Computed values

compound	space group	case	functional	result	lab value
Zr4ON	P-3m1, No. 164	-	r2SCAN	shear modulus μ 95 GPa; elastic modulus 241 GPa	-
CuHg2AlTe4	I-4, No. 82	-	r2SCAN	magnetization M 0.00 μ_B/atom	-
Bi2MnScO6	C2/c, No. 15	temperature: 300, mass of: Bi, mass: 45.0	Boltzmann equation in r2SCAN, with Bi's mass set to 45	mean relative phonon linewidth at 300 K (BTE, r2SCAN, one element's mass changed) 3.51 %; share of κ_lat due to interband phonon tunnelling at 300 K (r2SCAN, Boltzmann equation, mass substitution on one element) 24.02 %; Γ_4ph/Γ_total of heat-carrying phonons at 300 K (r2SCAN, BTE, mass of one element changed) 14.8 %; mean free path Λ_50 at which the normalized cumulative κ_lat reaches 0.5 (r²SCAN BTE, one element's mass modified, T = 300 K) 16.3 nm	-
RuO2	P42/mnm, No. 136	-	PBEsol	average volume per atom 10.3 Å³ per atom	volume = 10.45 Å³/atom (diffraction)
alpha-Cu(IO3)2	-	-	r2SCAN+U, Reuss's bound at 300 K	bulk modulus at 300 K (Reuss average, r2SCAN+U) 26.9 GPa	-
Cd3SeS2	Cc, No. 9	-	r2SCAN	density ρ 5.02 g cm⁻³; energy above the convex hull of competing phases 5 meV atom⁻¹; atomisation energy per atom 2.73 eV per atom	-
Ag2ZrTe3	C2/m, No. 12	-	HSE06	average volume per atom 28.6 Å³ per atom	-
Sc6Ir2O	Fm-3m	-	r2SCAN	E_f -1.11 eV per atom	-
Cu2ZnSiSe4	Pmn21, No. 31	-	an optimally tuned hybrid (PBE-based)	tuned short-range exact-exchange mixing parameter 26.2 %; Wannier spread Ω of the orbital used for tuning 4.00 Å²	-
Rb2Te3	Pnma	temperature: 600, bands: hse06, carriers: electrons, doping: 19	AMSET without the carriers' screening of phonons (r2SCAN's bands fitted to HSE06's, with spin-orbit coupling)	n-type Seebeck coefficient S (10¹⁹ cm⁻³, 600 K, AMSET) -442 μV/K; AMSET power factor at 600 K and optimal electron doping 10.0 μW/(cm K²); maximum n-type power factor along the best axis at 600 K (AMSET) 25.3 μW/(cm K²); AMSET n-type PF_best/PF_worst at 600 K and the optimal doping for the best axis 410.3; maximum figure of merit zT under electron doping at 600 K using an assumed lattice thermal conductivity 0.46	-
Cd2SiS4	I-42m, No. 121	-	AMSET without the carriers' screening of phonons (r2SCAN's bands fitted to HSE06's, with spin-orbit coupling)	ratio of POP to total scattering rate for holes in the pristine crystal at T = 600 K 97 %; AMSET peak σS² along the most favorable axis divided by σS² along the least favorable axis at equal p-type doping and 600 K 1.2; (S²σ)_max for hole doping along the highest-PF axis (AMSET, T = 600 K) 3.5 μW/(cm K²); p-type conductivity at p = 10¹⁹ cm⁻³ and 600 K (AMSET) 6 S/cm; AMSET carrier mobility at a p-type doping level of 10¹⁹ cm⁻³ and T = 600 K 4 cm²/Vs	-
Tb7Cu2Te2	Imm2, No. 44	-	HSE06	average volume per atom 27.5 Å³ per atom	-
alpha-ThSiO4	-	(100)-oriented surface	r2SCAN+rVV10	ionisation energy 7.14 eV	-
Bi2Sn3Se6	R-3m, No. 166	-	r2SCAN+rVV10	magnetization M 0.00 μ_B/atom	-
Ga4SbAs3	P-43m, No. 215	-	r2SCAN+rVV10	maximum directional lattice thermal conductivity at 300 K from the Boltzmann transport equation with r2SCAN 28.70 W/(m K)	-
pseudocubic Si3P4	P-43m, No. 215	(100)-oriented surface	r2SCAN	ionisation energy 5.34 eV	-